MgZn3O4 (space group Pmm2) (+1.6% uniaxial strain along [100]) was studied in hybrid DFT (HSE06), where its calculated energy band gap equals 2.86 eV. As measured, Mg0.25Zn0.75O (alloy, wurtzite, P63mc) has a band gap of 3.8 eV (film, 300 K, optical absorption).
Within GW (G0W0 from PBE), InAlP2 (space group P-4m2) (+1% biaxial strain in the (001) plane) is found to have a calculated energy band gap of 2.00 eV. Experimentally, In0.5Al0.5P (zincblende random alloy, F-43m) has a smallest direct gap of 2.6 eV (film, low-temperature optical absorption).
Within DFT (LDA), Hf3NbC4 (space group Pm-3m) (at 4 GPa) is found to have a calculated energy band gap of 0.00 eV.
Within GLLB-SC, gamma-Si3N4 is found to have a calculated energy band gap of 5.79 eV. Experiment gives Si3N4 (Fd-3m) a band gap of 4.8 eV (c (cubic)).
Within DFT-PBEsol, hcp Au (+5.4% shear strain between [1-100] and [0001]) is found to have a calculated energy band gap of 0.00 eV. In experiments on unstrained Au (Fm-3m), the band gap is 0 eV (a metal, no gap).
Within DFT-PBEsol, AlInMnNi (space group P4/mmm) (+2% biaxial strain in the (001) plane) is found to have a calculated energy band gap of 0.00 eV.
Within HSE06@PBE, BaSrHf2O6 (space group Imm2) (+1.12% shear strain between [100] and [010]) is found to have a calculated energy band gap of 5.63 eV.
GeSi3 (space group P3m1) (+1.2% biaxial strain in the (0001) plane) was studied in GFN1-xTB (tight binding), where its calculated energy band gap equals 0.39 eV.
In2GaNAs2 (space group P3m1) (at 6 GPa) was studied in DFT (r2SCAN), where its calculated energy band gap equals 0.00 eV.
Within DFT-PBEsol, Ba2ZrTiO6 (space group P4/mmm) (+1% biaxial strain in the (001) plane) is found to have a calculated energy band gap of 2.13 eV. Experimentally, unstrained Ba2ZrTiO6 (alloy, Pm-3m) has a band gap of 3.3 eV (diffuse reflectance).
Within HSE06@PBE, Cd4S2SeTe (space group Cm) (+3% uniaxial strain along [010], other dimensions held) is found to have a calculated energy band gap of 1.27 eV.
Within DFT-PBEsol, B3NPAs (space group Cm) is found to have a calculated energy band gap of 0.00 eV.
SrCaVO4 (space group I4mm) (+4.5% shear strain between [110] and [001]) was studied in DFT (LDA), where its calculated energy band gap equals 0.00 eV.
TiSi2O6 (space group C222) was studied in PBEsol+SOC, where its calculated energy band gap equals 4.23 eV.
Within HSE06@PBE, MoSeS (space group P-6m2) is found to have a calculated energy band gap of 0.87 eV. When MoSeS (P3m1) is measured, the optical gap is 1.68 eV (film, 1 layer, photoluminescence).
Within r2SCANh, Pb2HfTiO6 (space group Pmm2) (-0.8% biaxial strain in the (001) plane) (remark: doubtful: the step to a band edge, which was taken from another method's bands, may not hold here) is found to have a calculated energy band gap of 3.50 eV.
Within PBE0, ZnV2O6 (space group C2) is found to have a calculated energy band gap of 4.86 eV. As measured, ZnV2O6 (C2/m) has a band gap of 2.09 eV (powder, diffuse reflectance).
A sheet of InSb3Te6 (on the lattice of BiSb3Te6) was studied in DFT-PBE, where its calculated energy band gap equals 0.31 eV.
Within DFT-PBEsol, KNbO3 (space group Pm-3m) is found to have a calculated energy band gap of 1.50 eV.
Within DFT-PBE, rock-salt TiN (+1.6% biaxial strain in the (111) plane) is found to have a calculated energy band gap of 0.00 eV. Experimentally, unstrained TiN (rock-salt (B1), Fm-3m) has a band gap of 0 eV (a metal, no gap).
MgZn6O7 (space group C2/m) (-2.4% uniaxial strain along [010]) was studied in DFT (r2SCAN), where its calculated energy band gap equals 1.83 eV.
ReSTe (space group F-43m) was studied in hybrid DFT (HSE06), where its calculated energy band gap equals 0.59 eV.
In4SeS3 (space group P3m1) was studied in r2SCAN+D3(BJ), where its calculated energy band gap equals 1.06 eV.
Ba3Pb3Ta4S16 (space group C2/m) was studied in TPSS, where its calculated energy band gap equals 1.93 eV.